First-principles data

Q: What does PBE+U give for SrMgFeF6 (P-31c)?
A: The largest spin moment on one atom is 3.780 μB.

Task: estimate the LDA+U result for a sheet of CdSnBr6 (on the lattice of ZnSnBr6) (remark: doubtful).
Answer: electron effective mass 0.79 m_e

Q: What does PBE give for CsTi2P2 (I4/mmm) (remark: doubtful)?
A: The lattice constant c is 14.86 Å.

Task: estimate the PBEsol result for W2MoSi6 (Fmmm) (-1.5% uniaxial strain along [001]).
Answer: longest distance from Mo to its first shell of neighbours 2.624 Å and mean transverse strain 0.206 %

Q: What does PBE give for TaNbMoP3 (R3)?
A: The formation energy is -0.87 eV/atom.

Q: What does PBEsol give for alpha-quartz SiO2 (P3121) (-1% biaxial strain in the (0001) plane) (remark: without LO-TO splitting)?
A: The highest zone-center phonon is 1138 cm-1.
Measurements on unstrained SiO2 (P3221) find a highest zone-centre phonon of 1157 cm⁻¹ (1.5 K, infrared reflectivity fit).

Q: What does r2SCAN+rVV10 give for WGeO4 (Pnna)?
A: The formation energy is -1.96 eV/atom.

Q: What does GLLB-SC give for Tl2As2HfS6 (P-3)?
A: The hole mass (harmonic mean over directions) is 0.649 m_e.

Task: estimate the LDA result for Ta2NbC3 (Immm).
Answer: density of states within about 0.2 eV of the Fermi level 0.306 states/eV per atom

Task: estimate the PBE result for Fe6SnAs (P-6m2) (ε_biax = -3% in the (0001) plane).
Answer: magnetic moment 1.74 μB/atom

Q: What does rev-vdW-DF2 give for Cr2OSI2 (Pmm2) (at 2 GPa)?
A: The volume is 21.7 Å³/atom.

Q: What does PBE give for LuScAl2O6 (P21/c)?
A: The electron effective mass is 0.43 m_e.

Task: estimate the MACE-MPA-0 (machine-learned potential) result for rhombohedral potassium niobate (at 2 GPa).
Answer: volume 13.5 Å³/atom
Experimentally, KNbO3 (P4mm) at ambient pressure has a volume of 12.98 Å³/atom (diffraction).

Task: estimate the HSE06 result for K3Cl2Br (P-6m2) (P-6m2 ordering, 38% unlike pairs).
Answer: calculated band gap 5.53 eV

Task: estimate the PBEsol result for HfSiC2 (P63mc) (at 2.5 GPa) (remark: doubtful).
Answer: mean electronic relative permittivity 12.91 and long-wavelength refractive index (mean over directions) 3.593

Task: estimate the PBEsol result for LaYSc2O6 (Cm) (+0.75% uniaxial deformation along [100]).
Answer: volume 13.1 Å³/atom

Q: What does r2SCAN give for AlCo2Ni (P21/m) (on the lattice of IrCo2Ni)?
A: The density of states within about 0.2 eV of the Fermi level is 0.636 states/eV per atom, the spin polarisation near the Fermi level is -44.60 % and the largest spin moment on one atom is 1.753 μB.

Q: What does LDA give for ordered MgS0.25Se0.5Te0.25 (Amm2)?
A: The formation energy is -1.18 eV/atom.

Q: What does PBEsol give for Ti3Ru5 (Im-3m) (on the lattice of Ti3Fe5)?
A: The magnetic moment is 0.09 μB/atom.

Task: estimate the PET-OMAD-S (machine-learned potential) result for Na2SnWO6 (R-3) (biaxially strained by +1.5% in the (0001) plane, cell otherwise fixed).
Answer: energy relative to the unstrained cell 5.398 meV/atom and mean in-plane stress, positive in tension 4.649 GPa

Q: What does LDA give for Ge2BiSb3Te8 (Pm) (remark: doubtful: it includes the strain energy of another functional's geometry)?
A: The formation energy is 0.02 eV/atom.

Task: estimate the PET-OMat-S (machine-learned potential) result for Bi2RuAlO6 (Fm-3m) (remark: without LO-TO splitting).
Answer: highest zone-center phonon 745 cm-1

Task: estimate the GW (G0W0 from PBEsol) result for Li2ZrWO6 (R3).
Answer: calculated band gap 4.65 eV

Task: estimate the rSCAN result for WReS2Se2 (P-6m2) (remark: doubtful: it includes the strain energy of another functional's geometry).
Answer: formation energy -0.50 eV/atom

Q: What does Stillinger-Weber (force field) give for Cd4ZnHgTe6 (Pm) (+2.25% uniaxial deformation along [010])?
A: The energy relative to the unstrained cell is 2.744 meV/atom and the uniaxial stress, positive in tension is 1.209 GPa.

Q: What does PBEsol give for delta-AuSn (P63/mmc) (+1.5% shear strain between [0001] and [11-20])?
A: The mean distance to the nearest neighbour is 2.808 Å, the shortest distance from Au to its first shell of neighbours is 2.770 Å and the longest distance from Au to its first shell of neighbours is 2.877 Å.

Q: What does MACE-MPA-0 (machine-learned potential) give for TiTaAlC (P-6m2) (at 8 GPa)?
A: The volume is 13.6 Å³/atom.

Task: estimate the PBE result for LaMn9P4 (I4/mcm).
Answer: formation energy -0.46 eV/atom

Q: What does GFN1-xTB (tight binding) give for Ga2PAs (C2)?
A: The lowest optical phonon at the zone centre (negative if imaginary) is 66.77 cm⁻¹.

Task: estimate the PBEsol result for KLaO2 (R-3m) (biaxially strained by +3.6% in the (10-10) plane, cell otherwise fixed) (remark: doubtful).
Answer: electron effective mass 0.50 m_e

Task: estimate the LDA result for ordered Mg0.75Hg0.25S0.5Se0.5 (Cm) (constrained to the Cd3HgS2Se2 lattice).
Answer: calculated band gap 0.91 eV

Q: What does PBE+U give for EuPt8NiAl2 (I41/amd)?
A: The formation energy is -0.60 eV/atom.